Within PBEsol, an ordered Hf0.8Zr0.2C(100) slab [C2/m] (d_slab = 4.7 Å) is found to have an average distance from each atom to its closest neighbor of 2.142 Å, an extent of the slab's atomic coordinates along the surface normal of 3.393 Å and a minimum atomic pair distance r_min of 2.125 Å.
a hexagonal diamond Sn(0001) slab (H-terminated 15.2 Å slab) was studied in PET-OMAD-S (machine-learned potential), where its surface energy referenced to the bulk and molecular H2 equals 0.412 J m⁻².
In [P6_3/mmc] was studied in PBEsol, where its cell parameter a equals 3.345 Å, its c equals 5.249 Å, its density equals 7.497 g/cm3, its average distance from each atom to its closest neighbor equals 3.258 Å and its minimum atomic pair distance r_min equals 3.258 Å. Experimentally, In (distorted cubic close-packed, I4/mmm) has a density of 7.29 g/cm³ (298 K).
Within LDA, a B20 MnSi(001) slab (d_slab = 8.9 Å) is found to have a workfunction of 4.57 eV.
A two-dimensional crystal of ordered Sn0.5Ge0.5Se2 [C2/m] (thickness of 2 layers) was studied in PBE+D3(BJ), where its energy of cleavage equals 0.38 J m⁻².
Within WC, GaInO14Sc2Si4 [C2] (remark: doubtful: it includes the strain energy of another functional's geometry) is found to have a mixing enthalpy with respect to C2 ScInSi2O7 and C2 ScGaSi2O7 of 6.854 meV/atom.
NaO4Ti2 [Fd-3m] was studied in AM05, where its E_f equals -2.91 eV atom⁻¹.
Cd incorporated on the In sublattice (Cd(In)) in GaInS3 [R32] (1 out of 6) was studied in PW91 (remark: doubtful: it includes the strain energy of another functional's geometry), where its energy of substitution equals 1.24 eV.
Within HSE06+D3(BJ), a neutral missing Ga atom (v(Ga)) (next to 1 Ga and 3 S) in a sheet of ordered GaSe0.5S0.5 (36-atom supercell) (remark: doubtful) is found to have an electron affinity χ of 6.16 eV.
Within revPBE, a film, in (010) orientation, of As2CrMn (around 12 Å in thickness, indices relative to the ordered structure's axes, outermost Cr exchanged for V) is found to have a density of states within about 0.2 eV of the Fermi energy of 0.847 states/eV per atom, a spin polarization ratio near the Fermi energy of 8.92 % and a maximum spin magnetic moment on a single atom of 2.029 Bohr magnetons.
Ca2MnO8Ti2 [C2/m] was studied in PBEsol, where its average distance from Mn to its 6 nearest neighbors equals 1.892 Å and its average distance from Ti to its 6 nearest neighbors equals 1.969 Å.
Within PBE, Na4O5Te [P-1] is found to have a cell parameter a of 5.774 Å, a b lattice parameter of 5.816 Å, a c of 8.633 Å, a density of 3.881 g/cm3, an average distance from each atom to its closest neighbor of 2.114 Å and an average distance from Te to its 6 nearest neighbors of 1.996 Å. In experiments on Na4O5Te (P-1), a = 5.563, b = 5.714, c = 8.462 Å (on the paper's own axes).